Simulation summary

1. Cs2Ga2As2O (C2/m): HSE average nearest-neighbor distance around As (CN = 3) 2.537 angstrom
2. ordered Mg<sub>0.5</sub>Cd<sub>0.5</sub>S (P-4m2): HSE theoretical bandgap 3.2 eV
3. Sc3GaSe4Te2 (C2): HSE12s average electron effective mass 0.27 mₑ
4. D019 Fe<sub>3</sub>Ga, (10-10)-plane biaxial strain: +1.6%: r²SCAN cell volume per atom 12 Å³ per atom [experimental value: unstrained Fe3Ga (Pm-3m): volume 12.67 Å³/atom (diffraction)]
5. Cs<sub>2</sub>S<sub>3</sub>Si (C2/m), uniaxially strained by -0.75% along [010]: r²SCAN maximum distance from Cs to its first-shell neighbors 3.937 angstrom, mean lateral strain ε<sub>lat</sub> 0.145 %
6. ordered Mg<sub>0.25</sub>Zn<sub>0.75</sub>Se<sub>0.75</sub>Te<sub>0.25</sub> (Pmm2): HSE min. optical phonon freq. at Γ (imag. as negative) 50.62 1/cm
7. Al<sub>2</sub>Ga<sub>2</sub>In<sub>3</sub>Sb<sub>7</sub> (I-4m2): r²SCAN (remark: without LO-TO splitting) highest-frequency Γ mode without LO–TO splitting 321 1/cm
8. ordered In<sub>1.5</sub>Al<sub>0.5</sub>S<sub>3</sub> (R3): GGA-PBEsol average electron effective mass 0.10 mₑ
9. AlCu<sub>2</sub>Ti (Fm-3m), uniaxially strained by -1.5% along [110]: GGA-PBEsol cell volume per atom 13 Å³ per atom [experimental value: unstrained AlCu2Ti (Fm-3m): volume 13.66 Å³/atom (diffraction)]
10. Ca2Rh2Ag (C2/m): HSE cell volume per atom 21 Å³ per atom
11. YBr3 (C2/m): HSE06+D3 average nearest-neighbor distance around Y (CN = 6) 2.795 angstrom
12. V5Pt (C2/m): PET-MAD-S 1.6 (machine-learned potential) bulk modulus K 182 GPa